Simulation summary

HSE gives HoN in Fm-3m (remark: 4f levels left out) a calculated electronic band gap of 0.9 eV. As measured, HoN (Fm-3m) has a smallest direct gap of 1.48 eV (film, optical spectroscopy).
LAK gives rhombohedral arsenic(III) iodide in R$\bar{3}$ (r2SCAN+rVV10 optimized structure) a calculated electronic band gap of 2.4 eV. Experimentally, AsI3 (R-3) has a band gap of 2.08 eV (293 K, indirect, optical absorption).
HSE predicts that orthorhombic CsO$_6$ScSe$_2$ in Pnma has a calculated electronic band gap of 5.9 eV. As measured, it has an optical gap of 5.2 eV (298 K, UV-vis diffuse reflectance).
G0W0 from PBE gives Tl2Te3 in Cc (on the r2SCAN+rVV10 structure) a calculated electronic band gap of 0.7 eV. In experiments on Tl2Te3 (C2/c), the band gap is 0.68 eV.
r²SCAN with spin-orbit coupling predicts that Na2Zn3(SeO3)4 in C2/c (on the r2SCAN structure) has a calculated electronic band gap of 4.1 eV.
GGA-PBE predicts that orthorhombic calcium magnesium silicide in Pnma has a calculated electronic band gap of 0.0 eV. In experiments on it, the band gap is 0.26 eV (photoemission).
HSEsol predicts that zincblende gallium(III) nitride has a calculated electronic band gap of 3.1 eV. When it is measured, the band gap is 3.23 eV (zincblende, direct, modulated photoreflectance).
HSE06+D3 predicts that orthorhombic CuRbS$_3$Zr in Cmcm has a calculated electronic band gap of 1.5 eV. Experimentally, CuRbS3Zr (Cmcm) has a band gap of 1.44 eV (diffuse reflectance).